First-principles data

Calculations on Ag2SiSe3 (Cc) with r2SCAN and r2SCAN+rVV10 yield a refractive index for light polarized at θ = 81° from z and φ = 180° from x of 2.593, a refractive index for light polarized at θ = 9° from z and φ = 0° from x of 2.837 and a refractive index for polarisation parallel to the b-axis of 2.881.

Calculations on defect chalcopyrite MgGa2Se4 with r2SCAN meta-GGA yield an ordinary index of refraction n_o (E ⊥ c) of 2.409 and an index of refraction for c-polarized light of 2.474.

With r2SCAN meta-GGA, we obtain for C2H3InO5 (I-42d, #122) an ordinary index of refraction n_o (E ⊥ c) of 1.613 and an index of refraction for c-polarized light of 1.651.

With r2SCAN meta-GGA, we obtain for BaV2F12 (C2, #5) a refractive index for light polarized at θ = 22° from z and φ = 0° from x of 1.578, a refractive index for light polarized at θ = 68° from z and φ = 180° from x of 1.581 and a refractive index for polarisation parallel to the b-axis of 1.585.

With r2SCAN meta-GGA, we obtain for SrGaGeH (P3m1, #156) an ordinary index of refraction n_o (E ⊥ c) of 3.888 and an index of refraction for c-polarized light of 3.161.

Calculations on CdZn2Se3 (Cc) with r2SCAN meta-GGA yield a refractive index for light polarized at θ = 33° from z and φ = 180° from x of 2.534, a refractive index for polarisation parallel to the b-axis of 2.547 and a refractive index for light polarized at θ = 57° from z and φ = 0° from x of 2.548.

Calculations on AgGaTeS (I2_12_12_1, #24) with r2SCAN meta-GGA yield a refractive index for light polarized along the a axis of 2.794, a refractive index for polarisation parallel to the b-axis of 2.858 and an index of refraction for c-polarized light of 2.816.

Calculations on BiTeI (P3m1, #156) with r2SCAN meta-GGA yield an ordinary index of refraction n_o (E ⊥ c) of 3.471 and an index of refraction for c-polarized light of 2.709.

Calculations on CdGa4P4S (R3m, #160) with r2SCAN meta-GGA yield an ordinary index of refraction n_o (E ⊥ c) of 2.938 and an index of refraction for c-polarized light of 2.934.

Calculations on Ba4PdP2 (I-42d) with r2SCAN and r2SCAN+rVV10 yield an ordinary index of refraction n_o (E ⊥ c) of 3.107 and an index of refraction for c-polarized light of 3.739.

Calculations on In3PS3 (Pmn21) with r2SCAN meta-GGA yield a refractive index for light polarized along the a axis of 2.535, a refractive index for polarisation parallel to the b-axis of 2.509 and an index of refraction for c-polarized light of 2.494.

With r2SCAN meta-GGA, we obtain for monoclinic Ga2Se3 a refractive index for polarisation parallel to the b-axis of 2.605, a refractive index for light polarized at θ = 66° from z and φ = 0° from x of 2.611 and a refractive index for light polarized at θ = 24° from z and φ = 180° from x of 2.686. Experimentally, Ga2Se3 (F-43m) has a refractive index of 2.7 (Wemple-DiDomenico fit to the index from reflectance below the gap).

With r2SCAN meta-GGA, we obtain for ZnGeTeO6 (P312, #149) an ordinary index of refraction n_o (E ⊥ c) of 2.025 and an index of refraction for c-polarized light of 1.870.

With r2SCAN meta-GGA, we obtain for Ge2SeS3 (Cm, #8) a refractive index for light polarized at θ = 57° from z and φ = 180° from x of 1.952, a refractive index for light polarized at θ = 33° from z and φ = 0° from x of 2.073 and a refractive index for polarisation parallel to the b-axis of 2.485.

With r2SCAN meta-GGA, we obtain for Ba2MgAs2 (Cmc21) a refractive index for light polarized along the a axis of 2.850, a refractive index for polarisation parallel to the b-axis of 2.773 and an index of refraction for c-polarized light of 2.873.

With r2SCAN and r2SCAN+rVV10, we obtain for AgCd2GaSe4 (I-42m, #121) an ordinary index of refraction n_o (E ⊥ c) of 2.662 and an index of refraction for c-polarized light of 2.645.